Computed values

[rigid-ion Morse (force field)] CoZnCr4O8 in No. 216: GH = 76.66 GPa, Young's modulus (Voigt–Reuss–Hill average) = 202.5 GPa, stiffness matrix element C11 = 262.0 GPa, stiffness matrix element C12 = 151.3 GPa, stiffness matrix element C44 = 95.35 GPa, Poisson's ratio from the Hill-averaged bulk and shear moduli = 0.321
[PET-OMat-S+D3(BJ) (machine-learned potential)] SnPtS4 in No. 12: GH = 23.34 GPa, Young's modulus (Voigt–Reuss–Hill average) = 58.27 GPa, Poisson's ratio from the Hill-averaged bulk and shear moduli = 0.248
[SevenNet-l3i5 (machine-learned potential)] RbLaZr2O6 in No. 123: GH = 79.55 GPa, Young's modulus (Voigt–Reuss–Hill average) = 203.5 GPa, stiffness matrix element C11 = 281.2 GPa, stiffness matrix element C12 = 73.19 GPa, stiffness matrix element C13 = 89.11 GPa, stiffness matrix element C33 = 319.2 GPa
[DFT-PBE] trigonal tellurium: GH = 15.36 GPa, Young's modulus (Voigt–Reuss–Hill average) = 37.25 GPa, stiffness matrix element C11 = 30.19 GPa, stiffness matrix element C12 = 7.03 GPa, stiffness matrix element C13 = 20.68 GPa [measured: shear modulus 15.5 GPa (trigonal, polycrystal, 293 K), Young's modulus 41 GPa, C11 34.4 GPa (single crystal), C12 8.6 GPa (trigonal, single crystal), C13 24.9 GPa (single crystal)]
[GFN1-xTB (tight binding)] Ga3P2As in No. 119, in the In3P2As lattice: GH = 25.76 GPa, Young's modulus (Voigt–Reuss–Hill average) = 59.16 GPa, stiffness matrix element C11 = 64.55 GPa, stiffness matrix element C12 = 6.99 GPa, stiffness matrix element C13 = 12.71 GPa, stiffness matrix element C33 = 58.31 GPa
[rigid-ion Morse (force field)] tausonite (strontium titanium trioxide): GH = 96.32 GPa, Young's modulus (Voigt–Reuss–Hill average) = 242.8 GPa, stiffness matrix element C11 = 255.1 GPa, stiffness matrix element C12 = 125.9 GPa, stiffness matrix element C44 = 125.9 GPa [measured: shear modulus 116.8 GPa, Young's modulus 285 GPa, C11 318 GPa (single crystal), C12 102.5 GPa (cubic perovskite, single crystal, 295 K), C44 125 GPa (cubic perovskite, resonant ultrasound spectroscopy)]
[PET-OMat-S (machine-learned potential)] MnTa2NbO8 in Imm2 (remark: not the ground state): GH = 75.51 GPa, Young's modulus (Voigt–Reuss–Hill average) = 199.8 GPa
[CHGNet 0.3.0 (machine-learned potential)] Pd in Fm-3m: GH = 30.65 GPa, Young's modulus (Voigt–Reuss–Hill average) = 86.48 GPa, Poisson's ratio from the Hill-averaged bulk and shear moduli = 0.411, vL (polycrystal) = 4.203 km/s, polycrystalline shear wave velocity = 1.637 km/s, ΘD (elastic) = 221.8 K [measured: shear modulus 46.1 GPa (fcc), Young's modulus 123 GPa (polycrystal, conventional grain size), Poisson's ratio 0.393 (polycrystal, 291 K, cast), longitudinal speed of sound 4.54 km/s (fcc, 293 K), transverse speed of sound 1900 m/s (fcc), Debye temperature 274 K (low-temperature value)]
[MACE-MPA-0 (machine-learned potential)] BaAu4P2 in No. 166: GH = 11.09 GPa, Young's modulus (Voigt–Reuss–Hill average) = 31.61 GPa, stiffness matrix element C11 = 89.47 GPa, stiffness matrix element C12 = 67.80 GPa, stiffness matrix element C13 = 55.06 GPa, stiffness matrix element C33 = 97.69 GPa
[MACE-MPA-0 (machine-learned potential)] La2FeAlO6 in P4/mmm: GH = 103.1 GPa, Young's modulus (Voigt–Reuss–Hill average) = 259.4 GPa, Poisson's ratio from the Hill-averaged bulk and shear moduli = 0.258, vL (polycrystal) = 6.971 km/s, polycrystalline shear wave velocity = 3.984 km/s, ΘD (elastic) = 581.0 K
[PET-OMat-S (machine-learned potential)] Cr2Cu2C in P4/mmm (remark: not the ground state): GH = 83.80 GPa, Young's modulus (Voigt–Reuss–Hill average) = 209.7 GPa, stiffness matrix element C11 = 291.5 GPa, stiffness matrix element C12 = 66.34 GPa, stiffness matrix element C13 = 47.22 GPa, stiffness matrix element C33 = 363.4 GPa
[MACE-MPA-0 (machine-learned potential)] Hf3Ta3Al2C4 in No. 156: GH = 118.3 GPa, Young's modulus (Voigt–Reuss–Hill average) = 293.6 GPa, stiffness matrix element C11 = 378.6 GPa, stiffness matrix element C12 = 112.1 GPa, stiffness matrix element C13 = 110.5 GPa, stiffness matrix element C33 = 288.6 GPa
[PET-OMat-S (machine-learned potential)] hafnium(IV) oxide (HfO2) in No. 225, in the CeO2 lattice: GH = 42.21 GPa, Young's modulus (Voigt–Reuss–Hill average) = 109.5 GPa, stiffness matrix element C11 = 327.6 GPa, stiffness matrix element C12 = -28.78 GPa, stiffness matrix element C44 = 5.89 GPa, Poisson's ratio from the Hill-averaged bulk and shear moduli = 0.297 [measured: unstrained HfO2 (P21/c): shear modulus 109.2 GPa (powder, sonic resonance at room temperature); unstrained HfO2 (phase not stated): Young's modulus 220 GPa, Poisson's ratio 0.25 (bulk value)]
[PET-OMat-S (machine-learned potential)] ordered Sn0.25Si0.75 in No. 63: GH = 44.14 GPa, Young's modulus (Voigt–Reuss–Hill average) = 109.2 GPa, Poisson's ratio from the Hill-averaged bulk and shear moduli = 0.237, Vickers hardness HV from an empirical formula = 6.665 GPa, vL (polycrystal) = 6.018 km/s, polycrystalline shear wave velocity = 3.534 km/s
[MACE-MPA-0 (machine-learned potential)] Fe5Pt3Ni4 in No. 6: GH = 80.40 GPa, Young's modulus (Voigt–Reuss–Hill average) = 211.4 GPa, Poisson's ratio from the Hill-averaged bulk and shear moduli = 0.315, vL (polycrystal) = 5.000 km/s, polycrystalline shear wave velocity = 2.599 km/s, ΘD (elastic) = 370.4 K
[PBEsol+D3(BJ)-ATM] NaMgAs in No. 129: GH = 23.60 GPa, Young's modulus (Voigt–Reuss–Hill average) = 58.94 GPa, stiffness matrix element C11 = 86.44 GPa, stiffness matrix element C12 = 8.05 GPa, stiffness matrix element C13 = 21.90 GPa
[DFT-PBE] open-framework elemental silicon (Si24): GH = 47.24 GPa, Young's modulus (Voigt–Reuss–Hill average) = 117.7 GPa, energy relative to the diamond cubic phase = 90.32 meV/atom, Poisson's ratio from the Hill-averaged bulk and shear moduli = 0.246, Vickers hardness HV from an empirical formula = 7.134 GPa [measured: Si (Fd-3m): Vickers hardness 12 GPa; Si (diamond cubic, Fd-3m): Poisson's ratio 0.28 (300 K, (100) orientation); Si (phase not stated): shear modulus 66.5 GPa (isotropic average), Young's modulus 165 GPa (melt-infiltrated phase in SiC/SiC composite matrix, nanoindentation)]
[MACE-MPA-0 (machine-learned potential)] W3Co3Ge2Si in P-6: GH = 89.46 GPa, Young's modulus (Voigt–Reuss–Hill average) = 237.6 GPa, stiffness matrix element C11 = 339.1 GPa, stiffness matrix element C12 = 166.9 GPa, stiffness matrix element C13 = 195.4 GPa, stiffness matrix element C33 = 283.0 GPa
[MACE-MPA-0+D3(BJ) (machine-learned potential)] Cd3Zn3SSe5 in P3m1: GH = 16.90 GPa, Young's modulus (Voigt–Reuss–Hill average) = 46.05 GPa, stiffness matrix element C11 = 78.63 GPa, stiffness matrix element C12 = 45.38 GPa, stiffness matrix element C13 = 37.10 GPa, stiffness matrix element C33 = 107.7 GPa
[PET-OMat-S (machine-learned potential)] TiNb2CN2 in No. 187: GH = 164.1 GPa, Young's modulus (Voigt–Reuss–Hill average) = 410.0 GPa, stiffness matrix element C11 = 494.8 GPa, stiffness matrix element C12 = 154.1 GPa, stiffness matrix element C13 = 121.8 GPa, stiffness matrix element C33 = 687.7 GPa
[MACE-MPA-0 (machine-learned potential)] Pb2ZrTaO6 in No. 225: GH = 54.59 GPa, Young's modulus (Voigt–Reuss–Hill average) = 146.3 GPa, stiffness matrix element C11 = 253.1 GPa, stiffness matrix element C12 = 102.1 GPa, stiffness matrix element C44 = 43.83 GPa, Poisson's ratio from the Hill-averaged bulk and shear moduli = 0.340
[PBE+D3(BJ)] In2CS in No. 156 (remark: doubtful): GH = 29.18 GPa, Young's modulus (Voigt–Reuss–Hill average) = 76.97 GPa, stiffness matrix element C11 = 129.9 GPa, stiffness matrix element C12 = 58.14 GPa, stiffness matrix element C13 = 31.55 GPa, stiffness matrix element C33 = 136.4 GPa
[MACE-MPA-0 (machine-learned potential)] ordered PtNiGe0.75Si1.25 in No. 6: GH = 62.42 GPa, Young's modulus (Voigt–Reuss–Hill average) = 164.9 GPa, Poisson's ratio from the Hill-averaged bulk and shear moduli = 0.321, vL (polycrystal) = 4.884 km/s, polycrystalline shear wave velocity = 2.506 km/s, ΘD (elastic) = 344.0 K
[CHGNet 0.3.0+D3(BJ) (machine-learned potential)] ordered MgS0.5Se0.5 in No. 160: GH = 4.93 GPa, Young's modulus (Voigt–Reuss–Hill average) = 14.25 GPa, stiffness matrix element C11 = 48.61 GPa, stiffness matrix element C12 = 38.68 GPa, stiffness matrix element C13 = 39.61 GPa, stiffness matrix element C33 = 71.07 GPa
[DFT-PBEsol] ordered GeSe0.5Te0.5 in No. 123, under an applied pressure of 1.5 GPa: GH = 46.10 GPa, Young's modulus (Voigt–Reuss–Hill average) = 112.2 GPa, stiffness matrix element C11 = 125.0 GPa, stiffness matrix element C12 = 69.13 GPa, stiffness matrix element C13 = 2.93 GPa, stiffness matrix element C33 = 194.4 GPa
[GFN1-xTB (tight binding)] In7PAs6 in R3: GH = 13.58 GPa, Young's modulus (Voigt–Reuss–Hill average) = 37.62 GPa, stiffness matrix element C11 = 75.77 GPa, stiffness matrix element C12 = 45.58 GPa, stiffness matrix element C13 = 42.32 GPa, stiffness matrix element C33 = 78.92 GPa
[PET-MAD-S 1.6 (machine-learned potential)] ordered Zr0.25Ti0.75Si in No. 47: GH = 51.40 GPa, Young's modulus (Voigt–Reuss–Hill average) = 135.3 GPa, Poisson's ratio from the Hill-averaged bulk and shear moduli = 0.317, vL (polycrystal) = 6.407 km/s, polycrystalline shear wave velocity = 3.319 km/s, ΘD (elastic) = 444.2 K
[GFN1-xTB (tight binding)] In3ScN4 in Pm, on the lattice of In3AlN4: GH = 27.50 GPa, Young's modulus (Voigt–Reuss–Hill average) = 61.49 GPa, Poisson's ratio from the Hill-averaged bulk and shear moduli = 0.118, vL (polycrystal) = 3.320 km/s, polycrystalline shear wave velocity = 2.185 km/s, ΘD (elastic) = 282.4 K
[DFT-PBEsol] wurtzite aluminium nitride in No. 186, under an applied pressure of 10 GPa: GH = 117.3 GPa, Young's modulus (Voigt–Reuss–Hill average) = 302.6 GPa, stiffness matrix element C11 = 417.7 GPa, stiffness matrix element C12 = 180.5 GPa, stiffness matrix element C13 = 149.0 GPa [measured: AlN (P63mc) at ambient pressure: shear modulus 130 GPa (polycrystal, ultrasonic), Young's modulus 340 GPa, C11 410 GPa; AlN (wurtzite, P63mc) at ambient pressure: C12 148.4 GPa, C13 100 GPa (300 K)]
[MACE-MPA-0 (machine-learned potential)] LaPdInGa in Cmmm: GH = 28.87 GPa, Young's modulus (Voigt–Reuss–Hill average) = 75.88 GPa
[PET-OMat-S (machine-learned potential)] Ta3NbC4 in C2/m: GH = 174.8 GPa, Young's modulus (Voigt–Reuss–Hill average) = 441.2 GPa, Poisson's ratio from the Hill-averaged bulk and shear moduli = 0.262, vL (polycrystal) = 6.563 km/s, polycrystalline shear wave velocity = 3.727 km/s, ΘD (elastic) = 550.1 K
[DFT (LDA)] CsI in Fm-3m: GH = 5.56 GPa, Young's modulus (Voigt–Reuss–Hill average) = 14.70 GPa, stiffness matrix element C11 = 35.35 GPa, stiffness matrix element C12 = 3.00 GPa, stiffness matrix element C44 = 2.18 GPa [measured: CsI (CsCl type, Pm-3m): shear modulus 7.3 GPa; CsI (cubic, Pm-3m): Young's modulus 18 GPa (293 K, polycrystal average from single-crystal data)]